DFT results

The (010) surface plane of SnS (tin sulfide) (P212121) (thickness t = 8.9 Å) was studied in HSE06, where its ionization energy equals 5.13 eV. In experiments on SnS (Pnma), the ionisation energy is 4.71 eV (single crystal, 300 K, XPS).

a Ra2AsI(11-20) slab (R-3m) (thickness t = 7.4 Å) was studied in HSE06, where its ionization energy equals 3.13 eV.

A (010) film of TiVO4 (about 8 Å thick ({100} on the underlying tetragonal axes)) was studied in HSE03 (remark: doubtful), where its ionization energy equals 5.56 eV.

Within r2SCAN, a (100) film of CsAgBr2 (about 10 Å thick) is found to have an ionization energy of 5.55 eV.

a MnTlAsI6(11-20) slab (P312) (thickness t = 14.6 Å) was studied in r2SCAN, where its ionization energy equals 5.91 eV.

Within r2SCAN, the (001) surface of Ca2BiF (P4/nmm) (8.8 Å film) is found to have an ionization energy of 3.23 eV.

A two-dimensional structure of ordered Sb2S0.5Te2.5 (Cm) (layer count 1) was studied in rVV10 (remark: doubtful), where its ionization energy equals 5.16 eV.

A two-dimensional structure of ordered W0.5Mo0.5Te2 (Cmm2) (3 layers thick) was studied in HSE06, where its ionization energy equals 5.09 eV.

an ordered Mg0.4Cd0.6Se0.4Te0.6(100) slab (Imm2) (thickness t = 4.5 Å) was studied in PBEsol, where its ionization energy equals 5.62 eV.

a MoCsTeO6(11-20) slab (P312) (thickness t = 10.7 Å) was studied in PBEsol, where its ionization energy equals 7.18 eV.

an AlGa5N3As3(10-10) slab (P31m) (thickness t = 5.3 Å) was studied in HSE06, where its ionization energy equals 5.49 eV.

Within HSE06, the (110) surface plane of K2LiInAs2 (potassium lithium indium arsenide) (Cmce) (thickness t = 9.9 Å) is found to have an ionization energy of 3.84 eV.

Within PBEsol, the (11-20) surface plane of Na3LaCl6 (sodium lanthanum chloride) (R-3) (thickness t = 14.0 Å) is found to have an ionization energy of 6.92 eV.

Within r²SCAN+D3(BJ)-ATM, the (010) surface of Ca2CdAsBi (Cmc21) (8.1 Å film) is found to have an ionization energy of 3.06 eV.

Within PBEsol, the (110) surface plane of KNa2P (potassium sodium phosphide) (Fm-3m) (thickness t = 7.6 Å) is found to have an ionization energy of 3.10 eV.

A two-dimensional structure of YSI (Pmmn) (layer count 1) was studied in LDA, where its ionization energy equals 6.68 eV.

A (11-20)-cut slab of CdBaOS (roughly 8 angstroms thick, using the ordered phase's crystallographic axes, outermost barium atoms replaced by strontium) was studied in r2SCAN, where its ionization energy equals 5.14 eV.

Within r2SCAN, the (11-20) surface plane of RbPbTlBr6 (rubidium lead thallium bromide) (P312) (thickness t = 3.8 Å) is found to have an ionization energy of 6.85 eV.

The (010) surface of MgZn3O4 (P21/m) (7.5 Å film) was studied in r2SCAN, where its ionization energy equals 4.94 eV.

The (100) surface plane of NaCd2InS4 (sodium cadmium indium sulfide) (I-42m) (thickness t = 9.0 Å) was studied in HSE06, where its ionization energy equals 6.45 eV.

a Zn2HgSe2Te(11-20) slab (P3m1) (thickness t = 4.2 Å) was studied in PBEsol, where its ionization energy equals 5.52 eV.

Within N12-SX, the (010) surface of MgHg4SeTe4 (Imm2) (9.1 Å film) (remark: doubtful: the cells may differ in a second way, such as a distortion that only some of them made, so their differences needn't come from the stated change) is found to have an ionization energy of 5.23 eV.

Within rev-vdW-DF2, the (100) surface plane of Rb4GaI5 (rubidium gallium iodide) (I4) (thickness t = 22.5 Å) is found to have an ionization energy of 5.18 eV.

Within SCAN, an ordered AgAlS0.5Se1.5(100) slab (C2) (thickness t = 10.8 Å) is found to have an ionization energy of 6.49 eV.

The (010) surface of Mg2CdSe3 (Cc) (12.7 Å film) was studied in LDA, where its ionization energy equals 6.35 eV.

The (11-20) surface plane of BaTlSb (barium thallium antimonide) (P63mc) (thickness t = 9.7 Å) was studied in PBEsol+D3, where its ionization energy equals 3.48 eV.

Within HSE06, neutral selenium on the tellurium site in a sheet of ordered MoSe1.5Te0.5 (36-atom supercell) (remark: doubtful) is found to have an ionization energy of 5.80 eV.

Within r2SCAN, the (110) surface of Cs2KInCl6 (Fm-3m) (7.7 Å film) is found to have an ionization energy of 6.80 eV.

A two-dimensional structure of ordered ZrS1.5Se0.5 (Pmn21) (layer count 1) was studied in LDA, where its ionization energy equals 6.27 eV. In the lab, ZrS1.5Se0.5 (alloy, P-3m1) shows an ionisation energy of 6.74 eV ((001) face, photoemission threshold).

Within r²SCAN+rVV10+SOC, a Ti2WSiC4(11-20) slab (P3m1) (thickness t = 4.8 Å) is found to have an ionization energy of 4.19 eV.

a BiCa4Te2Br(100) slab (I4/mmm) (thickness t = 12.5 Å) was studied in GAM, where its ionization energy equals 4.00 eV.

a Zr2N2Te(11-20) slab (P63/mmc) (thickness t = 3.7 Å) was studied in HSE06, where its ionization energy equals 5.95 eV.